Simulation summary

Within DFT-r2SCAN, Bi4In5Pb (I-4) is found to have a ΔHf of -0.02 eV per atom.
Hg2Na3 (P4_2/mnm) (ISPIN = 1) was studied in DFT-PBE, where its ΔHf equals -0.23 eV per atom. In the lab, Hg2Na3 (P42/mnm) shows a formation enthalpy of -94.4 kJ/mol, or -0.196 eV/atom.
BBa2Ir4 (Imm2) (ISPIN = 1) was studied in DFT-r2SCAN, where its ΔHf equals -0.31 eV per atom.
zircon-type samarium chromate(V) was studied in DFT-PBE, where its ΔHf equals -2.62 eV per atom.
Within DFT-r2SCAN, S6ScTa3 (P6_322) is found to have a ΔHf of -1.55 eV per atom.
Cs2Cu2HfTe4 (P4_2/mcm) was studied in DFT-PBE, where its ΔHf equals -0.74 eV per atom.
Within DFT-HSE06, NaO2Sm (Fd-3m) is found to have a ΔHf of -2.74 eV per atom.
Within DFT-PBE, CdSnAs2 (Pna21) is found to have a ΔHf of -0.13 eV per atom. In experiments on CdSnAs2 (I-42d), the formation enthalpy is -60.7 kJ/mol.
Cs3AgSe2 (R-3c) was studied in DFT-r2SCAN, where its ΔHf equals -1.08 eV per atom.
Within DFT-r2SCAN, InPd2 (I4/mmm) is found to have a ΔHf of -0.50 eV per atom. When InPd2 (Pnma) is measured, the formation enthalpy is -181.2 kJ/mol, or -0.6261 eV/atom (powder, 320 K, liquid-tin solution calorimetry).
I4Na2Pb (Cmmm) was studied in r2SCAN+rVV10, where its ΔHf equals -1.15 eV per atom.
Within r2SCAN+rVV10, RaBaTiTcO6 (Cm) is found to have a ΔHf of -2.93 eV per atom.
SbSe3Tl3 (P2_13) was studied in r2SCAN+rVV10, where its ΔHf equals -0.42 eV per atom.
HTaTi (P4/nmm) was studied in DFT-r2SCAN, where its ΔHf equals -0.22 eV per atom.
Li3O3Rh (P-1) was studied in DFT-r2SCAN, where its ΔHf equals -1.65 eV per atom.
Y2BrCl2 (C2/m) was studied in r2SCAN+rVV10, where its ΔHf equals -2.08 eV per atom.
Within DFT-PBE, Ag4Sb2Sr (R-3m) is found to have a ΔHf of -0.31 eV per atom.
Within DFT-r2SCAN, BiCuF6 (P1) is found to have a ΔHf of -2.09 eV per atom.
Within DFT-PBE, Fe2MgO6Si (P-1) is found to have a ΔHf of -1.99 eV per atom.
Rh3Y (R-3m) was studied in DFT-PBE, where its ΔHf equals -0.56 eV per atom.
CuZnO2 (P42/mmc) was studied in DFT-r2SCAN, where its ΔHf equals -1.14 eV per atom.
Within DFT-PBE, NaAuI4 (F222) is found to have a ΔHf of -0.43 eV per atom.
Within DFT-r2SCAN, AgLaPt (Pnma) is found to have a ΔHf of -0.85 eV per atom.
Within DFT-r2SCAN, lithium osmate (LiOsO3) (R-3) is found to have a ΔHf of -1.45 eV per atom.
Within DFT-r2SCAN, CoO6Ti2Tl (P-31m) is found to have a ΔHf of -2.39 eV per atom.
Within r2SCAN+U, CaCo2O4 (Cmcm) is found to have a ΔHf of -1.77 eV per atom.
PtAu8In (Cmmm) was studied in DFT-r2SCAN, where its ΔHf equals -0.09 eV per atom.
Within DFT-r2SCAN, Ni2O6U (P312) is found to have a ΔHf of -1.98 eV per atom.
Within DFT-r2SCAN, OsPTe (P2_1/c) is found to have a ΔHf of -0.34 eV per atom.
Within r2SCAN+U+rVV10, Cl4CrTi (C2/c) is found to have a ΔHf of -1.60 eV per atom.
BrI2Pd (Fddd) was studied in r2SCAN+rVV10, where its ΔHf equals -0.25 eV per atom.
Within r2SCAN+U, Suzuki phase Cl8MnNa6 is found to have a ΔHf of -2.00 eV per atom.